Computed values

Within GGA-PBE, BaNd2FeS5 (I4/mcm) is found to have a formation enthalpy of -1.98 eV/atom.
GeSiO4 (Cmmm) (uniaxially strained by -0.8% along [100]) was studied in GGA-PBEsol, where its longest Si–neighbour distance in the first coordination sphere equals 1.803 Å and its ⟨ε_⊥⟩ equals 0.106 %.
Within GGA-PBEsol, ZrTi2Si2Ge (Cmmm) (at a pressure of 15 GPa) is found to have a volume of 14.3 Å³ per atom.
TiCoCu2 (P4mm) was studied in GGA-PBEsol, where its formation enthalpy equals -0.12 eV/atom.
Within LDA (VWN), double perovskite MgBa2TeO6 is found to have an electron effective mass m* of 0.34 m₀.
Within GGA-PBE, zincblende BAs is found to have an a-axis lattice constant of 4.820 Å, a density of 5.087 g/cm^3 and an average distance from each atom to its closest neighbor of 2.087 Å. Experiment gives it a = 4.774 Å (zinc blende, single crystal, 100 K, single-crystal XRD) and a density of 5.22 g/cm³.
K3NaCrCl6 (R-3m) (at 4 GPa) was studied in GGA-PBEsol, where its mean density of states in a window of roughly ±0.4 eV centred on E_F equals 0.214 states/eV per atom, its degree of spin polarisation around E_F equals 100 % and its largest on-site spin moment equals 3.571 μ_B.
Cu2CoSnSe4 (C2) was studied in GGA-PBE, where its a-axis lattice constant equals 8.055 Å, its b-axis lattice constant equals 11.41 Å, its c equals 5.689 Å, its density equals 5.560 g/cm^3, its average distance from each atom to its closest neighbor equals 2.429 Å and its β (conventional cell) equals 134.9 degrees. In experiments on Cu2CoSnSe4 (tetragonal, I-42m), the density is 5.66 g/cm³ (calculated from X-ray cell).
Within PW91, SrZrO3 (Amm2) (remark: doubtful: it includes the strain energy of another functional's geometry) is found to have a formation enthalpy of -3.28 eV/atom. Measurements on SrZrO3 (Pnma) find a formation enthalpy of -1767.3 kJ/mol (298 K).
MgHgTe10 (C2/m) (at 2 GPa) was studied in PET-OMAD-S (machine-learned potential), where its volume equals 29.2 Å³ per atom.
Within r²SCAN, AgLi3Se2 (R-3m) (remark: doubtful) is found to have a c of 20.95 Å.
Within r²SCAN, CdMnTe2 (I-42d) (remark: not the ground state; doubtful: it includes the strain energy of another functional's geometry) is found to have an energy relative to the P-3m1 phase of -132.6 meV atom⁻¹.
Zr2PtNiSn2 (R3m) (uniaxially strained by +1.5% along [1-100]) was studied in PET-MAD-S 1.6 (machine-learned potential), where its strain energy per atom equals 2.148 meV atom⁻¹ and its longitudinal stress in uniaxial tension (+) or compression (−) equals 2.215 GPa.
Ir7Ni (C2/m) was studied in PET-OMat-S (machine-learned potential), where its volume equals 14.1 Å³ per atom.
Within MACE-MPA-0 (machine-learned potential), PbTi2SnO6 (P4/mmm) is found to have a formation enthalpy of -2.39 eV/atom.
Within GGA-PBEsol, Ti5C2N3 (C2/m) (+1% (001) biaxial strain) is found to have a volume of 9.7 Å³ per atom.
Rb2Cs2PCl (R-3m) was studied in GGA-PBE, where its formation enthalpy equals -0.77 eV/atom.
Within GGA-PBE, Ca3MgNi14 (R3m) is found to have a formation enthalpy of -0.15 eV/atom.
Y2TaNbO8 (C2) (-0.75% (100) biaxial strain) was studied in GGA-PBEsol, where its longest O–neighbour distance in the first coordination sphere equals 1.945 Å and its out-of-plane strain normal to (100) equals 0.522 %.
Pt4GeSi3 (Pm) (-2.4% (100) biaxial strain) was studied in SevenNet-l3i5 (machine-learned potential), where its volume equals 15.6 Å³ per atom.
Within GGA-PBE, BaSrTi2O6 (P4mm) is found to have a theoretical bandgap energy of 1.80 eV. When Ba0.5Sr0.5TiO3 (alloy, Pm-3m) is measured, the optical gap is 3.05 eV (film, spin-coated at 5500 rpm on Si(100), annealed 850 C, reflectance Tauc plot).
Within r²SCAN, rhombohedral Al4C3 (R-3m) (+3% biaxial strain in the (0001) plane) is found to have a harmonic mean of the directional hole effective masses of 0.717 m₀, a strain energy per atom of 26.39 meV atom⁻¹ and an average in-plane stress (tensile positive) of 11.83 GPa.
Within B3LYP, GaAlNP (P3m1) (uniaxial [0001] strain of +3%, laterally clamped) is found to have a theoretical bandgap energy of 0.00 eV.
TiO2-II (Pbcn) was studied in GGA-PBE, where its volume equals 10.5 Å³ per atom. Experiment gives TiO2 (P42/mnm) a volume of 10.39 Å³/atom (300 K, diffraction).
Within GGA-PBEsol, LiPbBr3 (Pm-3m) is found to have a volume of 39.8 Å³ per atom.
Ti7C3N4 (R3m) ((11-20) plane strained biaxially by +1.5%, remaining dimensions unchanged) was studied in r²SCAN, where its mean density of states in a window of roughly ±0.4 eV centred on E_F equals 0.322 states/eV per atom, its strain energy per atom equals 9.132 meV atom⁻¹ and its average in-plane stress (tensile positive) equals 9.687 GPa.
BiSb3Se4Te2 (Pm) (+1.5% (001) biaxial strain) was studied in TPSS (remark: doubtful: the gap is so narrow that the bands may be inverted), where its harmonic mean of the directional hole effective masses equals 0.116 m₀.
Within EAM (force field), CoCu2Al2 (R3m) is found to have a shear modulus (VRH average) of 29.68 GPa, a Young's modulus E in the Hill approximation of 79.78 GPa, a C11 of 124.9 GPa, a C12 of 60.50 GPa, a C13 of 59.19 GPa and a C33 of 165.2 GPa.
VNbSiN (R3m) (at a pressure of 3 GPa) was studied in r²SCAN, where its mean density of states in a window of roughly ±0.2 eV centred on E_F equals 0.902 states/eV per atom and its average v_F equals 3.064 10⁵ m/s.
Within MACE-MPA-0 (machine-learned potential), FePtNi6 (P4/mmm) (+1% uniaxial strain along [110]) is found to have a strain energy per atom of 0.916 meV atom⁻¹ and a longitudinal stress in uniaxial tension (+) or compression (−) of 2.461 GPa.
ScInN2 (R-3m) (+1.2% (0001) biaxial strain) was studied in GGA-PBEsol, where its out-of-plane strain normal to (0001) equals -0.681 %.
Within SevenNet-0 (machine-learned potential), NbSiC2 (P6_3mc) (remark: doubtful: it relaxed to a cell whose proportions differ from the given one's by over 8%) is found to have a shear modulus (VRH average) of 58.96 GPa, a Young's modulus E in the Hill approximation of 160.0 GPa, a C11 of 287.7 GPa, a C12 of 143.1 GPa, a C13 of 159.2 GPa and a C33 of 203.2 GPa.